| Compound | Symmetry | Theory | V/N [Å³ per atom] | measured |
|---|---|---|---|---|
| K2PuBr2Cl4 | C2/m | r2SCAN+U | 33 | - |
| Ti2IrTe6 | C2/m | r2SCAN+rVV10 | 27 | - |
| Ba2MgAg6Zn | C2/m | r²SCAN | 26 | - |
| Pd4Au3Ga2 | C2/m | r²SCAN | 16 | - |
| CrMnCoGa | Imm2 | r²SCAN | 13 | - |
| C2H5Cu2N5O5S | P21/c | r2SCAN+rVV10 | 9 | volume 9.69 Å³/atom (293 K, diffraction) |
| PdZn | C2/m | r²SCAN | 14 | PdZn (P4/mmm): volume 14.06 Å³/atom (diffraction) |
| Li2Dy2ZrS6 | C2/m | r²SCAN | 22 | - |
| Sr2Am(PO4)2 | R-3m | r²SCAN | 13 | - |
| La9Rh4Ir2 | P-3c1 | r²SCAN | 30 | - |
| Sr2ZnIn | Fm-3m | r²SCAN | 32 | - |
| GdPtSn | P-62m | r²SCAN | 22 | - |
| Ba2Pd4AuGa3 | P-4m2 | r²SCAN | 22 | - |
| Rb2SrPuO4 | P2/m | r²SCAN | 19 | - |
| Cs4AmF10 | C2/m | r²SCAN | 23 | - |
| Rh2TaGa | I4/mmm | r²SCAN | 15 | - |